r2SCAN meta-GGA run on ScZrRuIr (F-43m) finished: lattice constant a = 6.479 Å
r²SCAN+D3(BJ) run on Ge3AsP2 (C2/m) finished: lattice constant a = 16.02 Å, lattice parameter b = 3.669 Å, c-axis length = 9.493 Å
r2SCAN meta-GGA run on AuAg2 (I4/mmm), Pd_{Ag} center, sublattice concentration 1/18 finished: lattice constant a = 2.891 Å, c-axis length = 12.35 Å, ⟨d_NN⟩ (dopant site, 12-fold coordination) = 2.883 Å, ΔV/V (per-atom volumes) = -0.732 %
r2SCAN meta-GGA run on HfPdSb (Pnma) finished: lattice constant a = 6.636 Å, lattice parameter b = 4.397 Å, c-axis length = 7.950 Å, D_calc = 11.64 g/cc, nearest-neighbor distance averaged over all atoms = 2.741 Å, shortest interatomic distance = 2.650 Å [experiment: a = 6.754 Å (powder X-ray diffraction, on the paper's own axes)]
r2SCAN meta-GGA run on Ti2NbZn3 (P4/mmm) finished: lattice constant a = 2.835 Å, c-axis length = 11.50 Å, D_calc = 6.913 g/cc, nearest-neighbor distance averaged over all atoms = 2.762 Å, shortest interatomic distance = 2.751 Å
r2SCAN meta-GGA run on W5Si3 (C2/c), Hf_{W} center (15-fold site), sublattice concentration 1/20 finished: lattice constant a = 10.85 Å, lattice parameter b = 9.643 Å, c-axis length = 4.961 Å, ⟨d_NN⟩ (dopant site, 15-fold coordination) = 2.911 Å, ΔV/V (per-atom volumes) = 1.034 %
r2SCAN meta-GGA run on CaRh3Ga2 (P6/mmm), Zn substituting for Ga, 1 in 12 finished: lattice constant a = 5.576 Å, c-axis length = 3.802 Å, ⟨d_NN⟩ (dopant site, 6-fold coordination) = 2.514 Å, ΔV/V (per-atom volumes) = -0.144 %
r2SCAN meta-GGA run on Ag2CuAsO4 (P1) finished: lattice constant a = 4.998 Å, lattice parameter b = 5.059 Å, c-axis length = 5.293 Å
r2SCAN meta-GGA run on AgCu2 (I4/mmm) finished: lattice constant a = 2.746 Å, c-axis length = 10.69 Å, D_calc = 9.682 g/cc, nearest-neighbor distance averaged over all atoms = 2.560 Å, shortest interatomic distance = 2.481 Å
r2SCAN meta-GGA run on LaCu2O4 (I41/a) finished: lattice constant a = 5.875 Å, c-axis length = 9.753 Å, D_calc = 6.512 g/cc, nearest-neighbor distance averaged over all atoms = 1.978 Å, mean La–neighbor distance (8 nearest neighbors) = 2.515 Å
r2SCAN meta-GGA run on In4Se3S, sheet finished: lattice constant a = 3.997 Å, lattice parameter b = 6.921 Å, thickness excluding van der Waals radii = 5.367 Å
r²SCAN+D3(BJ) run on Zr2NbTe6 (C2/m) finished: lattice constant a = 17.87 Å, lattice parameter b = 3.858 Å, c-axis length = 8.316 Å, D_calc = 6.375 g/cc, nearest-neighbor distance averaged over all atoms = 2.852 Å, angle between the a and c axes of the conventional cell = 109.0 °
r2SCAN meta-GGA run on Ca2ZnGa4Al3 (C222), In_{Ga} center (site 2 of 3), sublattice concentration 1/12 finished: lattice constant a = 6.032 Å, lattice parameter b = 6.055 Å, c-axis length = 10.98 Å, ⟨d_NN⟩ (dopant site, 4-fold coordination) = 2.710 Å, ΔV/V (per-atom volumes) = 1.620 %
r2SCAN meta-GGA run on BaCaPt2Ga2 (P-3m1) finished: lattice constant a = 4.398 Å, c-axis length = 8.411 Å
r2SCAN meta-GGA run on In4AlP2As3 (P1) finished: lattice constant a = 4.199 Å, lattice parameter b = 5.934 Å, c-axis length = 11.10 Å
HSE06 hybrid DFT run on BaTa2O6 (C2/m), Mo_{Ta} center, sublattice concentration 1/12 finished: lattice constant a = 9.951 Å, lattice parameter b = 3.913 Å, c-axis length = 7.855 Å, ⟨d_NN⟩ (dopant site, 6-fold coordination) = 1.989 Å, ΔV/V (per-atom volumes) = -0.319 %